First-principles data

Crystal; Symmetry; System; Theory; Result; expt.
Sr2NI; P63/mmc; at 0.5 GPa; rev-vdW-DF2; atomic volume 27 Å³ per atom; Sr2NI (R-3m) at ambient pressure: volume 26.69 Å³/atom (150 K, diffraction)
monoclinic Pb3S2Se; C2/c; ε_biax = -2.4% in the (001) plane; MN15-L; calculated smallest valence-to-conduction band gap at the same k-point 0.548 eV; -
trigonal ZrTaSnSe6; P3m1; -; vdW-DF-cx; atomic volume 24 Å³ per atom; -
tetragonal VCuAl2; P4/mmm; -; DFT-PBEsol; "direction-averaged ρλ 15.75 10⁻¹⁶ Ω m²; (ρλ)_ab 17.40 10⁻¹⁶ Ω m²; ρ0 × λ (∥ c) 13.25 10⁻¹⁶ Ω m²; VRH Poisson's ratio 0.241; longitudinal wave velocity of the polycrystalline aggregate 7.102 km/s; isotropic aggregate VS 4.146 km/s"; -